Relaxed structures from a DFT study of interstitial Mn in PbZrO3 (Pbam)

They can include metastable forms and reference structures, such as a clean host or a free molecule. Learned potentials proposed many of the starting structures, and made any amorphous part.

A periodic cell (MnO48Pb16Zr16, charge +2, net moment 3 μB), relaxed in DD-RSH-CAM with forces of up to 0.11 eV/Å left:
81
Lattice="-5.9157 0 8.2202 5.9157 0 8.2202 0 11.8259 0" pbc="T T T"
O 0.138 0.155 2.019
O 0.175 2.844 2.011
Zr 1.441 4.528 2.042
Zr -1.383 7.328 2.033
O -0.246 9.072 2.039
O -0.022 5.891 2.1
Pb -1.756 4.172 3.977
O -1.415 1.707 4.116
O 1.648 4.29 4.138
O -1.638 7.677 4.095
Pb -1.125 10.065 4.128
O 1.255 10.146 4.104
Pb 1.87 7.447 4.237
Pb 1.411 1.647 4.766
O 3.011 5.906 5.912
O 0.072 0.074 6.112
Zr -1.516 1.374 6.121
O 3.134 3.066 6.113
Zr -1.44 7.353 6.13
Zr -4.375 10.319 6.111
Zr 1.527 10.358 6.15
O 2.965 11.785 6.088
Zr 4.406 1.362 6.159
Zr 1.402 4.58 6.191
O -2.841 5.81 6.171
O 0.085 6.044 6.156
O 2.702 8.679 6.182
O -0.253 9.06 6.181
O -2.992 11.822 6.21
O 0.116 2.942 6.258
O -2.847 2.994 6.298
O -3.162 8.715 6.255
Pb -4.484 1.55 7.514
Pb -1.881 4.294 7.95
Pb 4.824 10.181 8.128
O -1.26 1.586 8.219
O 4.453 1.684 8.196
Pb 4.188 4.016 8.205
O 1.743 4.337 8.223
O -4.221 4.447 8.197
O -1.658 7.5 8.222
O 4.234 7.535 8.215
Pb -4.05 7.634 8.173
Pb 1.81 7.694 8.245
O -4.667 10.129 8.208
O 1.281 10.138 8.212
Pb 1.089 1.727 8.279
Pb -1.133 10.069 8.273
O 0.221 2.823 10.246
Zr 1.459 4.543 10.248
O -3.109 8.768 10.189
O -0.031 11.79 10.223
O 2.965 0.006 10.281
O -3.108 0.114 10.274
Zr -1.475 1.417 10.263
Zr 4.383 1.41 10.271
Mn -4.44 1.494 10.264
O -3.049 2.804 10.257
O 3.22 3.149 10.259
Zr -1.425 7.28 10.271
O 2.704 8.713 10.251
O -0.211 8.992 10.261
Zr -4.404 10.277 10.279
Zr 1.549 10.441 10.272
O -2.907 5.857 10.414
O 0.112 6.004 10.361
O 2.96 5.966 10.485
Pb 1.816 7.494 12.047
Pb 1.138 1.794 12.221
Pb -1.141 10.053 12.227
O -1.252 1.607 12.315
O 1.699 4.19 12.315
O -1.656 7.668 12.322
O 1.259 10.182 12.31
Pb -1.889 4.318 12.502
Zr 1.408 4.571 14.347
O 0.015 5.965 14.286
O 0.154 2.894 14.352
Zr -1.402 7.357 14.391
O -0.254 9.062 14.391
O 0.048 0.034 14.509

A periodic cell (MnO48Pb16Zr16, charge +2, net moment 5 μB), relaxed in DD-RSH-CAM with forces of up to 0.16 eV/Å left:
81
Lattice="-5.9157 0 8.2202 5.9157 0 8.2202 0 11.8259 0" pbc="T T T"
O 0.052 0.084 2.015
O 0.049 3.003 2.021
Zr 1.4 4.58 2.044
Zr -1.409 7.36 2.024
O -0.267 9.086 2.036
O 0.01 5.985 2.067
Pb -1.713 4.141 3.922
O -1.49 1.713 4.116
O 1.649 4.382 4.104
O -1.652 7.676 4.099
Pb -1.125 10.063 4.11
O 1.251 10.121 4.097
Pb 1.869 7.473 4.195
Pb 1.389 1.582 4.832
O 2.872 0.051 6.032
O 3.035 2.961 5.977
O 3.02 5.898 5.96
O 0.073 0.095 6.065
Zr -1.54 1.39 6.139
Zr 4.387 1.388 6.143
Zr -1.423 7.32 6.138
Zr -4.392 10.292 6.115
O 0.187 2.866 6.189
Zr 1.437 4.575 6.191
O -2.872 5.859 6.154
O 0.095 6.024 6.155
O -3.148 8.733 6.239
O 2.719 8.697 6.164
O -0.239 9.06 6.169
Zr 1.507 10.328 6.154
O -3.064 0.061 6.266
O -2.878 2.964 6.372
Pb -4.529 1.51 7.504
O -1.238 1.627 8.217
O 4.421 1.706 8.187
Pb -1.912 4.18 8.151
O 1.744 4.313 8.219
O -4.218 4.481 8.212
Pb -4.05 7.604 8.168
O -1.638 7.552 8.219
O 4.222 7.556 8.206
Pb 1.821 7.668 8.217
O -4.668 10.117 8.215
O 1.286 10.118 8.202
Pb 4.835 10.171 8.184
Pb 4.237 4.027 8.332
Pb -1.154 10.042 8.27
Pb 1.122 1.702 8.351
O 0.037 0.011 10.166
O -2.869 2.958 10.247
Zr 1.462 4.547 10.249
O -3.14 8.734 10.213
O 2.95 11.824 10.25
O -3.008 0.025 10.273
Zr -1.459 1.372 10.273
Zr 4.377 1.369 10.275
Mn -4.423 1.556 10.266
O 0.244 2.823 10.257
O 3.201 3.141 10.252
O 0.106 6.001 10.341
Zr -1.415 7.291 10.27
O 2.695 8.699 10.256
O -0.244 9.037 10.264
Zr -4.383 10.293 10.277
Zr 1.534 10.422 10.268
O -2.884 5.877 10.386
O 2.98 5.95 10.462
Pb 1.846 7.488 12.111
Pb 1.16 1.8 12.207
O -1.213 1.577 12.308
O 1.704 4.185 12.318
Pb -1.935 4.275 12.349
O -1.641 7.659 12.324
Pb -1.156 10.027 12.268
O 1.258 10.188 12.311
Zr 1.447 4.572 14.348
O 0.055 5.972 14.322
O 0.206 2.83 14.369
Zr -1.39 7.322 14.389
O -0.241 9.057 14.382
O 0.042 0.046 14.555

A periodic cell (MnO48Pb16Zr16, charge +1, net moment 4 μB), relaxed in DD-RSH-CAM:
81
Lattice="-5.9157 0 8.2202 5.9157 0 8.2202 0 11.8259 0" pbc="T T T"
O -0.089 5.851 1.933
O 0.191 2.752 1.994
Zr 1.376 4.505 2.037
O -0.236 9.005 2.024
Zr -1.423 7.344 2.069
O -0.001 11.762 2.337
Pb 1.26 1.736 3.877
Pb -1.773 4.059 4.04
Pb -1.059 10.343 3.961
O -1.273 1.734 4.104
O 1.339 4.205 4.095
O -1.724 7.437 4.098
Pb 1.872 7.664 4.141
O 1.291 10.025 4.111
O 0.018 11.781 5.99
O 3.102 2.974 6.093
O -2.726 3.088 6.127
Zr 1.444 4.472 6.105
O 3.071 5.784 6.109
Zr -1.409 7.399 6.118
O 2.724 8.677 6.131
Zr 1.541 10.4 6.148
O 3.075 11.68 6.076
O -2.982 11.823 6.051
Zr -1.486 1.32 6.156
Zr 4.377 1.355 6.188
O -3.207 8.65 6.155
Zr -4.35 10.377 6.189
O -0.103 5.803 6.266
O -0.172 8.948 6.254
O 0.089 2.904 6.391
O -2.942 5.849 6.396
Pb -1.594 4.386 7.541
Pb -4.075 7.35 8.05
O -1.274 1.361 8.218
O 4.693 1.414 8.21
Pb -4.652 1.833 8.235
Pb 1.074 1.831 8.236
O -4.438 4.189 8.187
O 1.709 4.241 8.208
O -1.699 7.582 8.205
O 4.203 7.625 8.217
Pb -1.089 10.054 8.225
O 1.325 10.217 8.213
O -4.662 10.311 8.219
Pb 1.804 7.653 8.306
Pb 4.786 10.098 8.256
Pb 4.065 4.383 8.438
O 0.062 2.942 10.143
O 2.966 5.878 10.051
O -0.145 8.932 10.14
Zr 4.409 1.371 10.239
O 3.181 3.073 10.243
O -2.967 5.836 10.168
Zr -1.551 1.328 10.281
O -2.937 2.88 10.268
Mn -1.544 4.347 10.337
Zr 1.461 4.506 10.295
O -0.079 5.843 10.277
Zr -1.456 7.425 10.277
O -3.148 8.702 10.348
O 2.716 8.677 10.267
Zr -4.346 10.344 10.256
Zr 1.542 10.429 10.282
O 3.042 11.733 10.362
O -2.954 11.752 10.393
O 0.027 11.784 10.431
O -1.238 1.605 12.333
O 1.687 4.338 12.322
O -1.651 7.484 12.341
Pb 1.779 7.698 12.293
O 1.325 10.029 12.323
Pb 1.102 1.51 12.503
Pb -1.11 10.341 12.471
Pb -1.485 4.344 13.066
O 0.034 11.766 14.056
O 0.322 2.648 14.41
Zr 1.344 4.497 14.37
Zr -1.407 7.423 14.402
O -0.25 9.086 14.432
O 0.186 6.174 14.536

A periodic cell (MnO48Pb16Zr16, net moment 3 μB), relaxed in DD-RSH-CAM:
81
Lattice="-5.9157 0 8.2202 5.9157 0 8.2202 0 11.8259 0" pbc="T T T"
O 0.177 2.902 1.835
O -0.191 9.012 1.876
Zr 1.421 4.537 2.001
Zr -1.396 7.404 2.079
O 0.02 5.957 2.17
O -0.046 0 2.335
Mn 2.939 0.07 4.106
O -1.805 1.554 4.109
Pb 0.911 1.951 4.103
O 1.682 4.176 4.107
Pb -1.898 4.421 4.094
Pb 1.901 7.444 4.129
O -1.661 7.696 4.109
O 1.47 10.219 4.107
Pb -1.093 10.546 4.112
O -2.936 5.904 5.798
O 2.976 5.93 5.798
O -0.045 0.001 5.881
O 0.033 5.964 6.046
Zr -1.392 7.4 6.14
Zr -1.594 1.434 6.157
Zr 4.411 1.484 6.201
Zr 1.426 4.531 6.214
Zr 1.505 10.346 6.194
Zr -4.36 10.383 6.189
O -2.928 11.768 6.183
O 2.991 11.791 6.164
O 2.749 8.716 6.344
O -0.193 9.013 6.337
O 0.174 2.902 6.383
O -2.784 3.092 6.419
O 3.154 3.114 6.384
O -3.157 8.722 6.371
O -1.184 1.232 8.194
O 4.73 1.23 8.245
Pb 1.128 1.596 8.178
Pb -1.792 4.292 8.186
O -4.13 4.74 8.211
O 1.786 4.739 8.227
O -1.758 7.175 8.211
O 4.159 7.178 8.224
Pb -4.088 7.539 8.201
Pb 1.828 7.537 8.235
Pb -1.184 10.293 8.242
Pb 4.734 10.289 8.201
O -4.765 10.506 8.2
O 1.152 10.506 8.235
Pb -4.789 1.595 8.255
Pb 4.126 4.287 8.251
O 0.177 2.87 10.013
O 3.14 3.099 10.028
O -2.754 3.123 10.063
O -3.158 8.723 10.082
O 2.763 8.727 10.059
Zr -1.504 1.484 10.236
Zr -1.408 7.318 10.238
O -0.216 9.004 10.193
Zr -4.408 10.343 10.243
Zr 1.554 10.38 10.248
Zr 4.322 1.429 10.28
Zr 1.41 4.457 10.279
O -2.922 11.79 10.269
O 2.981 11.771 10.256
O 0.013 5.914 10.379
O 0.08 0.064 10.513
O -2.942 5.93 10.639
O 2.976 5.905 10.64
Pb 1.114 1.365 12.323
O -1.418 1.643 12.33
O 1.655 4.116 12.328
Pb -1.892 4.377 12.309
Pb 1.91 7.355 12.34
O -1.62 7.689 12.33
Pb -0.93 9.934 12.334
O 1.368 10.105 12.328
O 0.081 0.064 14.146
O 0.024 5.92 14.277
Zr 1.414 4.453 14.377
Zr -1.402 7.312 14.42
O -0.217 9.004 14.462
O 0.173 2.874 14.65

A periodic cell (MnO48Pb16Zr16, charge -1, net moment 4 μB), relaxed in DD-RSH-CAM:
81
Lattice="-5.9157 0 8.2202 5.9157 0 8.2202 0 11.8259 0" pbc="T T T"
O 0.186 2.888 1.786
Zr 1.429 4.524 1.993
O -0.156 8.983 2
O 0.012 5.932 2.142
Zr -1.379 7.425 2.056
Zr -1.542 1.484 2.191
O -0.061 11.762 2.328
Mn 2.926 0.169 4.108
O -2.267 1.088 4.108
Pb 0.823 1.929 4.106
O 1.596 4.152 4.109
Pb -1.867 4.612 4.104
Pb 1.877 7.439 4.116
O -1.677 7.608 4.109
O 1.609 10.217 4.107
Pb -1.227 10.534 4.106
O -2.941 5.889 5.81
O 2.981 5.898 5.761
O -0.064 11.759 5.896
Zr -1.541 1.489 6.023
O 0.015 5.934 6.075
Zr 4.411 1.501 6.206
Zr 1.431 4.523 6.225
Zr -1.379 7.424 6.161
O -0.152 8.979 6.214
Zr 1.529 10.322 6.178
Zr -4.388 10.41 6.215
O 3.043 11.744 6.212
O -3.132 8.721 6.347
O 0.186 2.889 6.436
O -2.791 3.053 6.361
O 3.159 3.114 6.435
O 2.762 8.68 6.36
O -2.823 11.669 6.375
Pb -1.319 10.618 8.024
O -1.168 1.202 8.141
Pb -4.766 1.603 8.213
Pb 1.149 1.604 8.22
Pb -1.79 4.309 8.159
O -4.125 4.742 8.199
O 1.793 4.742 8.24
O -1.756 7.145 8.218
O 4.163 7.151 8.219
Pb -4.085 7.584 8.179
O -4.735 10.414 8.222
O 1.187 10.406 8.213
O 4.75 1.199 8.297
Pb 4.125 4.308 8.28
Pb 1.83 7.585 8.258
Pb 4.6 10.608 8.407
O 0.167 2.895 9.973
O -2.753 3.118 10.008
O 3.127 3.054 10.077
O -3.151 8.684 10.072
O 2.785 8.72 10.092
O 3.095 11.666 10.062
Zr -1.504 1.502 10.232
Zr -1.408 7.358 10.238
Zr 1.528 10.409 10.22
O -2.871 11.744 10.221
Zr 1.396 4.478 10.293
Zr -4.385 10.324 10.258
O 0.145 0.114 10.425
O -0.021 5.902 10.393
O -0.13 8.94 10.375
O 2.974 5.891 10.627
O -2.938 5.9 10.676
Pb 1.183 1.397 12.33
O -1.421 1.62 12.33
O 1.637 4.128 12.328
Pb -1.905 4.434 12.324
Pb 1.904 7.479 12.329
O -1.692 7.702 12.329
Pb -0.935 9.942 12.328
O 1.45 10.254 12.329
O 0.144 0.115 14.233
O -0.018 5.905 14.264
O -0.132 8.943 14.285
Zr 1.398 4.478 14.363
Zr -1.407 7.357 14.42
O 0.165 2.897 14.685

A periodic cell (MnO48Pb16Zr16, charge -2, net moment 1 μB), relaxed in DD-RSH-CAM:
81
Lattice="-5.9157 0 8.2202 5.9157 0 8.2202 0 11.8259 0" pbc="T T T"
O -0.185 8.939 1.821
O 0.172 2.895 1.926
Zr 1.431 4.488 2.013
Zr -1.396 7.334 2.038
O -0.07 11.732 2.004
O 0.049 5.952 2.138
Zr 1.57 10.383 2.219
O -1.918 1.675 4.1
Pb 1.041 1.721 4.106
Pb -1.896 4.243 4.077
O 1.691 4.246 4.094
Pb 1.836 7.38 4.136
O -1.615 7.735 4.101
O 0.964 9.749 4.103
Pb -1.267 10.092 4.257
O -2.927 5.931 5.771
O 3.051 5.885 5.804
Zr 1.572 10.392 5.998
O -0.039 11.786 6.007
Zr -1.526 1.435 6.131
O 0.096 6.004 6.068
O 3.025 11.82 6.091
Zr 4.432 1.532 6.173
O 0.141 2.918 6.227
Zr 1.427 4.468 6.189
Zr -1.406 7.324 6.183
O 2.724 8.658 6.243
Zr -4.366 10.383 6.2
O 3.168 3.146 6.335
O -3.124 8.753 6.285
O -0.287 9.029 6.31
O -2.923 11.807 6.271
O -2.78 3.104 6.387
Pb -4.795 1.53 8.105
Pb -1.084 10.351 8.081
O 1.272 10.398 8.133
O -1.208 1.399 8.164
O 4.657 1.51 8.249
Pb -1.798 4.225 8.207
Pb 4.148 4.192 8.216
O -4.13 4.687 8.208
O 1.796 4.705 8.206
O -1.736 7.236 8.208
O 4.163 7.186 8.203
Pb 1.828 7.653 8.168
Pb -4.148 7.768 8.288
O -4.58 10.277 8.262
Pb 1.167 1.447 8.368
Pb 4.818 10.373 8.494
O 0.196 2.917 10.002
O -2.75 3.118 10.044
O 2.844 8.797 10.04
O 2.978 0.016 10.105
O 3.159 3.13 10.071
O 0.19 0.16 10.218
Zr -1.472 1.532 10.238
Zr 1.435 4.473 10.246
Zr -1.391 7.314 10.212
O -3.143 8.696 10.182
O -0.144 8.994 10.191
Zr 1.569 10.372 10.233
Zr 4.398 1.444 10.309
O -2.869 11.806 10.318
O 0.051 5.938 10.388
O -2.865 5.877 10.579
O 2.967 5.952 10.646
Mn -2.704 0.161 12.314
Pb 1.254 1.23 12.326
O -1.193 1.577 12.315
O 1.69 4.153 12.32
Pb -1.891 4.461 12.332
O -1.586 7.644 12.314
Pb -1.074 9.822 12.327
O 1.532 10.46 12.308
Pb 1.893 7.278 12.365
O 0.063 5.944 14.23
O 0.173 0.161 14.426
Zr 1.439 4.465 14.388
Zr -1.381 7.315 14.425
O -0.155 8.979 14.37
O 0.183 2.929 14.632

A periodic cell (MnO48Pb16Zr16, charge -3), relaxed in DD-RSH-CAM:
81
Lattice="-5.9157 0 8.2202 5.9157 0 8.2202 0 11.8259 0" pbc="T T T"
O -0.206 8.948 1.839
O 0.169 2.908 1.926
O 0.035 11.785 1.871
Zr 1.449 4.477 2.026
Zr -1.414 7.331 2.004
O 0.045 5.944 2.109
Zr -1.468 1.466 2.203
Zr 1.59 10.391 2.289
Pb 1.038 1.483 4.097
O -2.237 1.732 4.1
O 1.688 4.261 4.097
Pb -1.881 4.374 4.057
Pb 1.843 7.339 4.114
O -1.597 7.691 4.098
O 0.868 9.713 4.099
Pb -1.331 9.961 4.249
O -2.932 5.919 5.745
O 3.042 5.899 5.816
Zr 1.596 10.398 5.915
Zr -1.474 1.464 6.003
O 0.065 5.959 6.094
Zr 4.412 1.447 6.158
Zr -4.458 4.494 6.203
Zr 1.448 4.46 6.171
Zr -1.415 7.3 6.219
O -3.156 8.726 6.155
O 2.719 8.681 6.152
Zr -4.349 10.44 6.17
O 3.089 11.786 6.176
O 0.165 2.909 6.254
O -2.743 3.129 6.332
O 3.213 3.133 6.281
O -0.309 9.006 6.276
O -2.858 11.793 6.253
O 0.03 11.788 6.263
Pb 1.789 7.83 8.148
Pb -1.014 10.387 8.065
Pb -4.815 1.526 8.159
O -1.269 1.641 8.155
Pb -1.727 4.051 8.185
Pb 4.198 4.064 8.241
O -4.153 4.578 8.208
O 1.77 4.559 8.207
O 4.17 7.32 8.185
O -1.745 7.355 8.225
O -4.514 10.167 8.237
O 1.366 10.168 8.155
Pb 1.111 1.534 8.289
O 4.639 1.649 8.257
Pb -4.179 7.841 8.338
Pb 4.867 10.388 8.451
O 0.129 0.089 9.993
O -2.708 3.12 10.114
O 3.198 3.14 10.102
O 3.062 11.801 10.142
O 0.264 2.853 10.155
Zr 1.456 4.511 10.218
Zr -1.389 7.314 10.24
O 2.805 8.759 10.156
O -2.831 11.791 10.239
Zr -1.502 1.449 10.263
O -3.183 8.696 10.261
O -0.18 9.015 10.289
Zr 1.591 10.433 10.259
O 0.052 5.938 10.357
O -2.887 5.907 10.578
O 2.992 5.904 10.654
Mn -2.73 0.136 12.316
O -1.287 1.573 12.318
Pb 1.324 1.732 12.334
O 1.691 4.081 12.316
Pb -1.908 4.339 12.336
O -1.587 7.687 12.312
Pb -1.11 9.907 12.314
O 1.403 10.334 12.308
Pb 1.879 7.448 12.414
O 0.075 5.96 14.244
O -0.18 9.009 14.306
Zr -1.389 7.318 14.398
O 0.245 2.871 14.475
O 0.133 0.106 14.614

A periodic cell (MnO48Pb16Zr16, charge -3, net moment 4 μB), relaxed in DD-RSH-CAM:
81
Lattice="-5.9157 0 8.2202 5.9157 0 8.2202 0 11.8259 0" pbc="T T T"
O 0.051 11.819 1.791
O -0.215 8.993 1.868
O 0.225 2.834 1.969
Zr 1.458 4.5 2.037
Zr -1.418 7.337 2.014
Zr -1.577 1.465 2.194
O 0.034 5.936 2.165
Zr 1.591 10.333 2.254
Pb 0.804 1.562 4.098
O -2.368 1.733 4.092
O 1.676 4.297 4.104
Pb -1.895 4.428 4.064
Pb 1.886 7.333 4.1
O -1.645 7.75 4.105
O 0.922 9.708 4.11
Pb -1.348 10.041 4.191
O -2.92 5.907 5.747
O 3.062 5.867 5.821
Zr -1.577 1.467 5.998
Zr 1.607 10.327 5.969
O 0.059 5.965 6.055
Zr 1.446 4.494 6.168
Zr -1.406 7.325 6.203
O 2.754 8.662 6.208
Zr -4.358 10.445 6.16
O 0.08 0.036 6.312
O 2.994 0.099 6.259
O 0.189 2.897 6.286
O -2.757 3.137 6.341
O 3.191 3.12 6.324
O -3.173 8.674 6.252
O -0.271 9.019 6.306
O -2.835 11.757 6.277
Pb 1.235 1.396 7.848
O -1.278 1.65 8.127
O 1.397 10.203 8.131
Pb -1.009 10.341 8.131
Pb -1.76 4.108 8.171
Pb 4.152 4.151 8.242
O -4.186 4.596 8.208
O 1.779 4.612 8.209
O 4.202 7.245 8.212
O -1.753 7.276 8.199
Pb -4.17 7.81 8.224
Pb 1.758 7.801 8.24
O 4.644 1.666 8.283
O -4.498 10.186 8.259
Pb 4.859 10.356 8.409
Pb -4.657 1.424 8.584
O 0.096 0.016 10.055
Zr -1.37 1.499 10.134
O -2.74 3.09 10.06
O 3.189 3.151 10.082
O 2.812 8.738 10.085
O -0.119 8.928 10.066
O 3.079 11.755 10.114
O -2.905 0.078 10.157
Zr 1.442 4.505 10.222
Zr -1.388 7.308 10.209
O -3.141 8.692 10.217
O 0.198 2.896 10.266
O 0.051 5.932 10.341
Zr 1.576 10.418 10.293
O -2.888 5.877 10.567
O 3 5.903 10.649
Mn -2.861 0.23 12.32
O -1.373 1.528 12.312
Pb 1.238 1.773 12.321
O 1.71 4.101 12.312
O -1.578 7.678 12.305
Pb -1.107 9.904 12.318
O 1.851 10.229 12.322
Pb -1.897 4.309 12.37
Pb 1.856 7.513 12.446
O 0.085 5.97 14.243
O 0.173 2.919 14.341
Zr 1.442 4.494 14.419
Zr -1.389 7.326 14.43
O 0.094 0.037 14.528
Zr -1.373 1.498 14.509
O -0.143 8.959 14.454

A periodic cell (MnO48Pb16Zr16, charge -4, net moment 3 μB), relaxed in DD-RSH-CAM with forces of up to 0.13 eV/Å left:
81
Lattice="-5.9157 0 8.2202 5.9157 0 8.2202 0 11.8259 0" pbc="T T T"
O 0.045 2.992 2.044
O -0.002 6.009 2.124
O -0.136 8.992 2.052
Zr 1.433 4.581 2.173
Zr -1.424 7.432 2.162
O 0.029 0.031 2.456
Pb 1.799 7.69 3.865
Pb -1.783 4.15 4.016
Pb 1.093 1.561 4.144
O -1.237 1.807 4.14
O 1.478 10.053 4.13
O 1.398 4.346 4.174
O -1.722 7.621 4.166
Pb -1.155 10.365 4.223
O -2.637 11.594 5.595
O 0.092 0.027 5.777
O -2.754 3.208 5.934
O 3.027 2.983 6.001
O -3.03 6.032 6.05
O 3.013 11.789 6.069
Zr -1.559 1.421 6.214
Zr 4.36 1.438 6.176
Zr 1.373 4.489 6.183
O 2.996 5.83 6.155
O 0.013 5.967 6.248
Zr -1.413 7.343 6.224
O -3.203 8.778 6.25
O -0.225 9.069 6.236
Zr 1.567 10.396 6.163
Zr -4.308 10.573 6.177
O 0.115 2.813 6.414
O 2.769 8.733 6.372
O -0.87 0.875 8.238
Pb -3.714 1.096 8.235
O 4.526 1.474 8.238
Pb 1.231 1.685 8.233
Mn -5.77 2.873 8.244
Pb -2.005 3.941 8.228
O 1.701 4.277 8.238
O -4.318 4.409 8.238
Pb 3.93 4.942 8.243
O -1.722 7.537 8.238
Pb 1.802 7.501 8.232
O 4.473 7.588 8.236
Pb -4.167 7.726 8.246
Pb 4.813 9.942 8.239
O -4.681 10.104 8.237
Pb -1.099 10.192 8.234
O 1.228 10.514 8.236
O 0.12 2.802 10.071
O 2.776 8.737 10.094
Zr -1.571 1.423 10.25
O 0.009 5.963 10.228
O -3.197 8.783 10.226
O -0.218 9.063 10.231
Zr 4.353 1.431 10.298
Zr 1.371 4.49 10.291
O 2.998 5.826 10.322
Zr -1.411 7.346 10.254
Zr 1.562 10.384 10.312
Zr -4.309 10.573 10.297
O -3.03 6.031 10.419
O 3 11.794 10.402
O 3.03 2.985 10.468
O -2.76 3.199 10.551
O 0.079 0.023 10.703
O -2.658 11.619 10.901
Pb 1.094 1.555 12.294
O -1.228 1.813 12.332
O 1.395 4.34 12.301
O -1.723 7.615 12.309
O 1.478 10.056 12.345
Pb -1.159 10.377 12.267
Pb -1.782 4.152 12.454
Pb 1.789 7.684 12.63
O 0.023 0.027 14.009
Zr 1.432 4.573 14.3
O 0.008 6.016 14.345
Zr -1.422 7.429 14.315
O 0.041 2.998 14.444
O -0.141 8.997 14.417

A periodic cell (MnO48Pb16Zr16, charge +1, net moment 2 μB), relaxed in DD-RSH-CAM with forces of up to 0.14 eV/Å left:
81
Lattice="-5.9157 0 8.2202 5.9157 0 8.2202 0 11.8259 0" pbc="T T T"
O 0.203 2.741 2.001
Zr 1.437 4.486 2.045
O -0.04 5.863 1.96
O -0.247 9.008 2.036
Zr -1.411 7.305 2.066
O -0.004 11.749 2.317
Pb 1.204 1.734 3.928
Pb -1.104 10.29 3.861
Pb -1.81 4.073 4.02
O -1.256 1.719 4.112
O 1.367 4.201 4.104
O -1.713 7.463 4.101
Pb 1.86 7.686 4.128
O 1.294 10.032 4.11
O 0.056 0.01 6.078
O 3.089 2.963 6.102
O -2.736 3.075 6.109
Zr 1.458 4.489 6.105
O 3.083 5.772 6.131
Zr -1.403 7.4 6.124
Zr 1.528 10.402 6.139
O 3.058 11.687 6.089
O -2.998 11.818 6.051
Zr -1.516 1.312 6.157
Zr 4.369 1.346 6.191
O -3.224 8.639 6.155
O 2.72 8.668 6.153
Zr -4.37 10.366 6.186
O -0.084 5.824 6.262
O -0.17 8.953 6.276
O 0.097 2.904 6.366
O -2.942 5.849 6.375
Pb -1.598 4.372 7.524
Pb -4.094 7.383 8.017
Pb 1.07 1.793 8.133
O -1.27 1.397 8.219
O 4.678 1.412 8.214
Pb -4.661 1.839 8.236
O -4.428 4.192 8.19
O 1.697 4.221 8.214
O -1.705 7.582 8.206
O 4.212 7.615 8.226
Pb -1.087 10.055 8.229
O 1.331 10.2 8.22
O -4.65 10.284 8.223
Pb 1.81 7.686 8.28
Pb 4.783 10.07 8.259
Pb 4.044 4.379 8.426
O 2.983 5.847 10.088
Zr 4.405 1.372 10.235
O -0.012 2.989 10.168
O -2.895 5.791 10.198
O -0.16 8.935 10.153
Zr -1.534 1.399 10.285
O -2.889 2.966 10.252
O 3.17 3.057 10.268
Mn -1.495 4.372 10.304
Zr 1.422 4.485 10.292
O -0.103 5.826 10.259
Zr -1.467 7.399 10.275
O 2.723 8.684 10.275
Zr -4.325 10.38 10.254
Zr 1.537 10.428 10.28
O -3.157 8.701 10.355
O 3.063 11.707 10.383
O -2.953 11.795 10.393
O 0.008 11.778 10.46
O -1.234 1.634 12.346
O 1.668 4.331 12.324
O -1.653 7.487 12.342
Pb 1.791 7.688 12.268
O 1.315 10.021 12.324
Pb -1.104 10.356 12.396
Pb 1.121 1.512 12.546
Pb -1.471 4.312 13.029
O 0.031 11.767 14.045
O 0.321 2.641 14.424
Zr 1.342 4.502 14.382
Zr -1.408 7.416 14.39
O 0.187 6.173 14.538
O -0.244 9.074 14.455

A periodic cell (MnO48Pb16Zr16, charge +1, net moment 4 μB), relaxed in DD-RSH-CAM with forces of up to 0.13 eV/Å left:
81
Lattice="-5.9157 0 8.2202 5.9157 0 8.2202 0 11.8259 0" pbc="T T T"
O -0.071 5.863 1.946
O 0.188 2.753 1.997
Zr 1.385 4.501 2.043
O -0.251 9.015 2.034
Zr -1.426 7.327 2.063
O 0.006 11.76 2.32
Pb 1.225 1.741 3.905
Pb -1.091 10.302 3.884
Pb -1.792 4.061 4.028
O -1.263 1.724 4.108
O 1.348 4.206 4.099
O -1.717 7.455 4.097
Pb 1.867 7.68 4.125
O 1.287 10.036 4.11
O 3.1 2.969 6.104
O -2.728 3.087 6.122
Zr 1.449 4.484 6.106
O 3.082 5.779 6.126
Zr -1.408 7.404 6.121
O 2.722 8.673 6.14
Zr 1.53 10.402 6.139
O 3.066 11.682 6.087
O -2.985 11.818 6.057
O 0.044 11.818 6.061
Zr -1.498 1.315 6.154
Zr 4.376 1.343 6.19
O -3.217 8.643 6.157
Zr -4.359 10.37 6.186
O -0.095 5.817 6.267
O -0.174 8.955 6.266
O 0.093 2.914 6.389
O -2.94 5.847 6.388
Pb -1.591 4.377 7.532
Pb -4.089 7.358 8.028
O -1.272 1.378 8.221
O 4.678 1.423 8.214
Pb -4.648 1.837 8.247
Pb 1.066 1.807 8.188
O -4.435 4.19 8.189
O 1.715 4.237 8.21
O -1.696 7.591 8.206
O 4.207 7.625 8.222
Pb -1.091 10.054 8.215
O 1.326 10.203 8.219
O -4.656 10.29 8.221
Pb 1.803 7.674 8.281
Pb 4.781 10.081 8.251
Pb 4.062 4.373 8.415
O 2.985 5.864 10.07
Zr 4.408 1.368 10.237
O 0.05 2.955 10.152
O -2.959 5.838 10.178
O -0.153 8.945 10.154
Zr -1.544 1.345 10.285
O -2.933 2.893 10.255
O 3.177 3.059 10.257
Mn -1.541 4.358 10.33
Zr 1.461 4.495 10.291
O -0.072 5.844 10.274
Zr -1.457 7.423 10.271
O 2.714 8.675 10.271
Zr -4.337 10.359 10.253
Zr 1.545 10.424 10.281
O -3.15 8.705 10.362
O 3.063 11.71 10.374
O -2.946 11.757 10.392
O 0.025 11.78 10.451
O -1.237 1.626 12.34
O 1.687 4.342 12.323
O -1.645 7.488 12.342
Pb 1.783 7.688 12.284
O 1.319 10.021 12.324
Pb -1.103 10.334 12.415
Pb 1.11 1.507 12.515
Pb -1.486 4.322 13.07
O 0.032 11.766 14.05
O 0.324 2.646 14.415
Zr 1.339 4.498 14.372
Zr -1.409 7.422 14.395
O -0.246 9.082 14.441
O 0.189 6.176 14.539
